Calculated properties

Crystal	Space group	Case	Method	Remark	Result	measured
La₃Ga₂Ge₄ (lanthanum gallium germanide)	#12	(010) surface plane, t_film = 8.5 Å	HISS	-	vacuum work function 3.81 eV	-
Cu₂InGa₃Te₈ (copper indium gallium telluride)	#22	-	MACE-MPA-0 (machine-learned potential)	-	cell volume per atom 31.3 A^3/atom	-
Sb2 Sn1 Te4	#166	Na incorporated on the Sn sublattice (NaSn), substituted fraction x = 1/4	r2SCAN+rVV10	-	substitutional energy -1.16 eV	-
Pt₂Cu₃Al₂ intermetallic	#160	-	PET-OMAD-S (machine-learned potential)	-	ΔEf -0.23 eV/atom	-
ZrNi₅As (zirconium nickel arsenide)	#123	Ga incorporated on the As sublattice (GaAs), substituted fraction x = 1/4	r²SCAN	-	lattice parameter a 3.735 Å; unit-cell parameter c 6.540 Å; ⟨d⟩ from the doped site to its 8 NNs 2.367 Å; relative change in volume per atom -0.177 %	-
Hf3ZrMn2	P4/mmm	neutral Mn-on-Hf antisite (14-fold site), 24-atom cell	r²SCAN	-	near-Fermi-level density of states (DOS, window half-width ≈ 0.4 eV) 1.192 states/eV per atom; spin polarization near the Fermi level -33.47 %; largest local magnetic moment (spin contribution) 3.682 μB	-
RbKN₄ (rubidium potassium nitride)	#12	(010) surface plane, t_film = 8.9 Å	r²SCAN	-	vacuum work function 1.15 eV	-
FeP₄ (iron phosphide)	-	thin (110)-oriented layer, thickness ≈ 9 Å, Sb substituted for the outermost P	GGA-PBEsol	-	electron affinity (EA) 3.97 eV	-
Zr3AlC2 MAX phase	P63/mmc	Sn substituting for Al, 1 in 6	r2SCAN+D3(BJ)+SOC	-	substitutional energy -1.00 eV	-
Ta₂Pt₄Ni₃ intermetallic	#12	(001) surface plane, t_film = 15.1 Å	SG4	-	vacuum work function 4.74 eV	-
Ca1 O5 Te1 Zn1	#15	Cd incorporated on the Zn sublattice (CdZn), substituted fraction x = 1/4	rev-vdW-DF2	doubtful: it includes the strain energy of another functional's geometry	substitutional energy 1.41 eV	-
MgHf2Ni2	-	(100) film, about 7 Å thick (on the ordered crystal's own axes), with Sc for the outermost Hf	HSE	-	calculated E_gap 0.00 eV	-
MgCu₂In intermetallic	#194	neutral Cu vacancy (VCu), supercell size: 32 atoms	r²SCAN	-	average outward displacement of the defect's nearest neighbors -0.001 Å; largest host-atom relaxation distance 0.147 Å	-
Y₃CoAl₃Si₂ (yttrium cobalt aluminum silicide)	#157	neutral Co on the Al site (CoAl), supercell size: 27 atoms	vdW-DF-cx	-	near-Fermi-level density of states (DOS, window half-width ≈ 0.4 eV) 0.481 states/eV per atom; spin polarization near the Fermi level -12.34 %; total spin moment ms of the cell 1.549 μB; largest local magnetic moment (spin contribution) 1.119 μB	-
roquesite (CuInS2)	-	boron atom occupying a copper lattice site, sublattice concentration 1/8	HSE	-	calculated maximum gap around the Fermi energy 0.750 eV; calculated occupied-unoccupied gap 0.000 eV	undoped CuInS2 (chalcopyrite, I-42d): band gap = 1.54 eV
orthorhombic GeS	#62	Si incorporated on the S sublattice (SiS), x_Si = 6.25%	HISS	-	calculated occupied-unoccupied gap 0.744 eV	-
Sr2RuH6	Fm-3m	-	GGA-PBEsol	-	cell volume per atom 11.8 A^3/atom	volume = 12.19 Å³/atom (diffraction)
CaS₂ (calcium sulfide)	#71	-	HSE	-	Hill-averaged shear modulus GH 15.53 GPa; Young's modulus (Voigt–Reuss–Hill average) 42.04 GPa; Poisson's ratio (Voigt–Reuss–Hill average) 0.353; vL (polycrystal) 5.283 km s⁻¹; speed of sound (shear waves, polycrystal) 2.517 km s⁻¹; Debye temperature ΘD from the average sound velocity 294.2 K	-
Al4 Se2 Si1 Sn1	#82	-	PET-OMAD-S+D3(BJ) (machine-learned potential)	-	Hill-averaged shear modulus GH 25.23 GPa; Young's modulus (Voigt–Reuss–Hill average) 66.19 GPa; highest Γ-point phonon frequency of the simulation cell 438.3 cm-1; energy relative to the composition-weighted average of Al₂SiSe and Al₂SnSe in their I4̄2d forms 11.14 meV/atom; Poisson's ratio (Voigt–Reuss–Hill average) 0.312; vL (polycrystal) 5.103 km s⁻¹	-
TaPd₂ intermetallic	#139	(001) surface plane, t_film = 12.5 Å	HSE	-	calculated E_gap 0.00 eV	-
LaZn₂In intermetallic	#51	-	r²SCAN	-	near-Fermi-level density of states (DOS, window half-width ≈ 0.4 eV) 0.418 states/eV per atom	-
In1 S3 Si1	-	nanosheet	LDA	-	electron affinity (EA) 4.83 eV	-
Ru₂CoAl₃ intermetallic	#129	(100) surface plane, t_film = 6.2 Å	HSE	-	near-Fermi-level density of states (DOS, window half-width ≈ 0.2 eV) 0.280 states/eV per atom; spin polarization near the Fermi level 23.25 %; largest local magnetic moment (spin contribution) 1.767 μB	-
LuPb₂ intermetallic	#139	(100) surface plane, t_film = 5.8 Å	r²SCAN	-	avg. NN distance rNN 3.172 Å; separation of the film's two opposite outermost atomic planes 3.608 Å; shortest interatomic distance 3.157 Å	-
Sr2AgBi	Fm-3m	(110) surface, 5.6 Å film	PBEsol+D3(BJ)	doubtful	vacuum work function 2.39 eV	-
Sc8GeAs5	I-4	Lu substituting for Sc (site 2 of 2), 1 in 16	r²SCAN	-	near-Fermi-level density of states (DOS, window half-width ≈ 0.4 eV) 0.854 states/eV per atom	-
TlCdF2Br	P4mm	-	EV93	-	average ε∞ 3.273; zero-frequency electronic refractive index (directional average) 1.809; linear birefringence (e-ray index minus o-ray index) 0.004	-
LaNi₃Zn₂ intermetallic	#63	(110) surface plane, t_film = 6.1 Å	GGA-PBEsol	-	near-Fermi-level density of states (DOS, window half-width ≈ 0.2 eV) 0.682 states/eV per atom	-
MgB7	C2/m	-	r²SCAN	-	calculated maximum gap around the Fermi energy 1.716 eV; calculated occupied-unoccupied gap 1.716 eV	MgB7 (Imma): band gap = 1.9 eV (single crystal, UV-vis spectroscopy)
YPt2Pd3	R-3m	(0001) surface, 14.0 Å film	vdW-DF3-opt1	-	near-Fermi-level density of states (DOS, window half-width ≈ 0.2 eV) 0.847 states/eV per atom	-
Mg₅TiIr₆ intermetallic	#71	(001) surface plane, t_film = 6.5 Å	r²SCAN	-	surface energy γ 1.92 J m-2	-
Sr4Zn4Bi3AsF4	I4mm	-	HISS	doubtful: it includes the strain energy of another functional's geometry	energy relative to the composition-weighted average of SrZnBiF and SrZnAsF in their P4/nmm forms 11.32 meV/atom	-